Calculated properties

crystal & space group & case & method & remark & result & experiment \\
\hline
CrB$_4$ & Immm & - & PET-OMat-S (machine-learned potential) & without LO-TO splitting & top zone-centre optical mode 910 1/cm & - \\
TaTiRe$_2$ & P2/m & -1.5% (001) biaxial strain & PBEsol & - & electronic DOS in a window of about ±0.2 eV centered on the Fermi energy 0.495 states/eV per atom; strain energy 9.504 meV/atom; half-trace of the in-plane stress tensor (compression negative) -6.587 GPa & - \\
Fe$_3$PtNi$_4$ & R-3m & - & PBEsol & - & lattice parameter a 5.044 Å; unit-cell edge length c 12.42 Å; ρ$_{calc}$ 10.87 g/cm3; mean NN distance 2.522 Å; min. Fe–1NN distance 2.522 Å; longest Fe bond length in the first coordination shell 2.531 Å & - \\
Cd$_3$MgSe$_3$Te & P3m1 & +1% axial strain in the [11-20] direction & PBEsol & - & average lateral strain -0.362 % & - \\
Fe$_6$CoPt & P4/mmm & +1% (001) biaxial strain & PBEsol & - & electronic DOS in a window of about ±0.2 eV centered on the Fermi energy 0.627 states/eV per atom; spin polarization ratio near the Fermi energy -39.82 %; max. atomic spin moment m$_s$ 2.700 μ_B; strain energy 1.293 meV/atom; half-trace of the in-plane stress tensor (compression negative) 1.895 GPa & - \\
Ga$_7$AlP$_2$As$_6$ & R3 & +1.2% (0001) biaxial strain & LDA & - & calculated band gap 0.0 eV & - \\
Janus SnSSe & - & - & r2SCAN+D3(BJ) & - & Voigt–Reuss–Hill shear modulus 21.49 GPa; Hill-averaged Young's modulus 53.31 GPa; c$_{11}$ 124.1 GPa; c$_{12}$ 33.53 GPa; c$_{13}$ 11.75 GPa & - \\
hcp Au & P6$_3$/mmc & -0.8% (11-20) biaxial strain & PBE+D3 & - & lowest q = 0 optical phonon frequency ν$_{opt}$ (minus sign if imaginary) 30.64 1/cm & - \\
VAl$_3$O$_6$ & R3 & -3% (0001) biaxial strain & PBE & - & net spin moment 0.2 μB per atom & - \\
WMoN$_2$ & Pmm2 & -1% (010) biaxial strain & PBE & - & average volume per atom 10 A^3/atom & - \\
GaAlSb$_2$ & P-4m2 & - & PBEsol+D3(BJ) & - & calculated band gap 0.5 eV & - \\
CuAu-ordered InGaP$_2$ & - & - & PBEsol & - & average volume per atom 23 A^3/atom & - \\
1T-SnSe2 & P-3m1 & -2.25% uniaxial strain along [0001] & PBE+D3(BJ) & - & average lateral strain 0.349 % & - \\
WTeO$_6$ & P4cc & - & PBEsol & doubtful: the gap is so narrow that the bands may be inverted & electron effective mass 0.31 m_0 & - \\
HgSc2S4 & P-42m & on the lattice of HgGa2S4 & HSEsol & - & calculated minimum vertical band gap 2.192 eV & - \\
Ti & Fm-3m & - & RPBE & - & average volume per atom 18 A^3/atom & Ti (P63/mmc): volume = 17.64 Å³/atom (diffraction) \\
Hf$_3$Al$_3$C$_5$ & P6$_3$/mmc & +1% (10-10) biaxial strain & r²SCAN & - & average volume per atom 12 A^3/atom & - \\
InS & P6$_3$/mmc & - & MS2 & - & electronic DOS in a window of about ±0.2 eV centered on the Fermi energy 0.318 states/eV per atom & - \\
V$_{10}$Sn$_3$Si$_3$ & P-62m & - & PBE & doubtful: it includes the strain energy of another functional's geometry & E$_f$ -0.1 eV/atom & - \\
vacancy-ordered double perovskite Cs$_2$WCl$_6$ & - & - & MACE-MPA-0 (machine-learned potential) & - & average volume per atom 34 A^3/atom & volume = 29.87 Å³/atom (293 K, diffraction) \\
SrCaAsI & Pmm2 & -0.5% biaxial strain in the (001) plane & LAK & - & hole effective mass m$_h$* harmonically averaged over directions 0.935 m_0 & - \\
MgCdZnS$_3$ & P3m1 & - & PBEsol & - & electron effective mass 0.24 m_0 & - \\
ZrRuSi & P-62m & at 3 GPa & PBEsol & - & (V − V$_0$)/V$_0$ -1.399 % & - \\
Sn$_3$Ge$_5$ & Pm & - & r2SCAN+D3(BJ) & - & average volume per atom 27 A^3/atom & - \\